compound & symmetry & system & functional & remark & result & experimental value \\
\hline
Cu2Ni & I4/mmm & lattice fixed to that of PtCu2 & PBEsol & doubtful & DOS within ~0.2 eV of EF 0.663 states/eV per atom & - \\
Ti3Nb2N5 & R-3m & +0.8% biaxial strain in the (10-10) plane & PBEsol & - & DOS within ~0.2 eV of EF 0.414 states/eV per atom; E_strained − E_unstrained 2.236 meV/atom; direction-averaged in-plane stress σip (positive for tension) 4.505 GPa & - \\
B2 ruthenium aluminide & Pm-3m & - & PBE & - & DOS within ~0.2 eV of EF 0.807 states/eV per atom; Fermi-surface average of vF 5.466 10⁵ m/s & - \\
FePt & P-6m2 & - & SCAN & - & DOS within ~0.2 eV of EF 0.827 states/eV per atom; Fermi-surface average of vF 4.003 10⁵ m/s; spin polarization near EF -59.03 %; largest on-site spin moment 3.063 μ_B & FePt (P4/mmm): ordered moment 2.8 μB (for Fe) \\
NbVS2Se2 & P3m1 & at 1.5 GPa & LDA (VWN) & - & DOS within ~0.2 eV of EF 0.818 states/eV per atom; spin polarization near EF -4.38 %; largest on-site spin moment 0.476 μ_B & - \\
Co2IrRu & C2/m & +1.6% strain applied along the [010] axis & PBEsol & - & DOS within ~0.2 eV of EF 1.462 states/eV per atom; Fermi-surface average of vF 3.274 10⁵ m/s; spin polarization near EF -8.91 %; largest on-site spin moment 1.293 μ_B & - \\
C3Si2 & R3m & pressure: 1.5 GPa & LDA & doubtful: the cell's symmetry or starting geometry may have kept it from a lower structure & DOS within ~0.2 eV of EF 0.187 states/eV per atom & - \\
BiInPd2 & Pmn21 & lattice fixed to that of Pd2InSb & PBEsol & - & DOS within ~0.2 eV of EF 0.297 states/eV per atom & - \\
MoN2Nb & P-3m1 & - & PBE & - & DOS within ~0.2 eV of EF 0.404 states/eV per atom & - \\
Al2Mo3Nb3 & R32 & under biaxial strain of +2% in the (0001) plane, other dimensions fixed & revPBE & - & DOS within ~0.2 eV of EF 1.011 states/eV per atom; E_strained − E_unstrained 15.74 meV/atom; direction-averaged in-plane stress σip (positive for tension) 7.383 GPa & - \\
LiMnS2 & R-3m & - & PBEsol & not the ground state & DOS within ~0.2 eV of EF 0.448 states/eV per atom; Fermi-surface average of vF 3.418 10⁵ m/s; spin polarization near EF 75.82 %; largest on-site spin moment 3.695 μ_B & - \\
BaNiSnTe4 & I-4 & biaxial ε∥ = +1.5%, (001) plane & vdW-DF & - & DOS within ~0.2 eV of EF 0.428 states/eV per atom & - \\
TaMoCo6 & P-6m2 & -1.5% biaxial strain in the (0001) plane & r2SCAN & - & DOS within ~0.2 eV of EF 0.889 states/eV per atom; E_strained − E_unstrained 9.676 meV/atom; direction-averaged in-plane stress σip (positive for tension) -9.381 GPa & - \\
C3GeSi3Sn & Pmm2 & +3% strain applied along the [100] axis & PBE & - & DOS within ~0.2 eV of EF 0.147 states/eV per atom; σ_uniaxial (tensile > 0) 7.313 GPa & - \\
Co2NiSi6 & I4/mmm & +2% biaxial strain in the (001) plane & r2SCAN & - & DOS within ~0.2 eV of EF 0.228 states/eV per atom & - \\
AlAsGaN & Pmm2 & biaxial ε∥ = +1.5%, (001) plane & PBE & - & DOS within ~0.2 eV of EF 0.140 states/eV per atom; E_strained − E_unstrained 2.531 meV/atom; direction-averaged in-plane stress σip (positive for tension) 1.780 GPa & - \\
L12 Fe3Pt & Pm-3m & - & r2SCAN & - & DOS within ~0.2 eV of EF 0.960 states/eV per atom; Fermi-surface average of vF 3.063 10⁵ m/s; spin polarization near EF -79.48 %; largest on-site spin moment 3.052 μ_B & ordered moment 2.7 μB (for Fe) \\
NbO6SnSr2 & P4/mmm & - & LAK & - & DOS within ~0.2 eV of EF 0.328 states/eV per atom & - \\
CdLi3 & Fm-3m & lattice fixed to that of Li3Pt & r2SCAN+SOC & - & DOS within ~0.2 eV of EF 0.353 states/eV per atom; Fermi-surface average of vF 9.037 10⁵ m/s & - \\
MnPtTe2 & Pmma & - & vdW-DF-cx & - & DOS within ~0.2 eV of EF 0.681 states/eV per atom; spin polarization near EF -15.68 %; largest on-site spin moment 3.170 μ_B & - \\
CoNiPt2Si2 & R3m & - & PBEsol & - & DOS within ~0.2 eV of EF 0.329 states/eV per atom & - \\
HgSe3Sn & P3m1 & +3.6% strain applied along the [11-20] axis & PBEsol+D3(BJ) & - & DOS within ~0.2 eV of EF 0.502 states/eV per atom & - \\
CNNbTi & P4/mmm & - & r2SCAN & - & DOS within ~0.2 eV of EF 0.376 states/eV per atom; Fermi-surface average of vF 7.354 10⁵ m/s & - \\
HfN4V3 & Cmmm & lattice fixed to that of HfTi3N4 & PBE & doubtful & DOS within ~0.2 eV of EF 0.727 states/eV per atom; spin polarization near EF 43.81 %; largest on-site spin moment 1.194 μ_B & - \\
CuNi2Sn & F-43m & pressure: 1.5 GPa & optB86b-vdW & - & DOS within ~0.2 eV of EF 0.549 states/eV per atom; Fermi-surface average of vF 6.241 10⁵ m/s & - \\
Ge2SbGaTe5 & P3m1 & +0.75% biaxial strain in the (0001) plane & LDA & - & DOS within ~0.2 eV of EF 0.269 states/eV per atom & - \\
Pb2Rh & I4/mcm & - & r2SCAN & - & DOS within ~0.2 eV of EF 0.505 states/eV per atom & - \\
Fe2Th & Fd-3m & - & r2SCAN+rVV10 & - & DOS within ~0.2 eV of EF 1.134 states/eV per atom; spin polarization near EF -31.58 %; largest on-site spin moment 2.491 μ_B & - \\
N4Nb2TaTi & P2/m & pressure: 2.5 GPa & PBE & - & DOS within ~0.2 eV of EF 0.465 states/eV per atom & - \\
AlFeO3 & R3c & - & LDA & not the ground state & DOS within ~0.2 eV of EF 0.341 states/eV per atom; spin polarization near EF -13.89 %; largest on-site spin moment 3.666 μ_B & - \\
selenium (Se) & Pmma & biaxial ε∥ = +2.4%, (100) plane & r2SCAN+D4 & - & DOS within ~0.2 eV of EF 0.476 states/eV per atom & - \\
BaNbO6SrZr & F-43m & - & LDA & - & DOS within ~0.2 eV of EF 0.203 states/eV per atom & - \\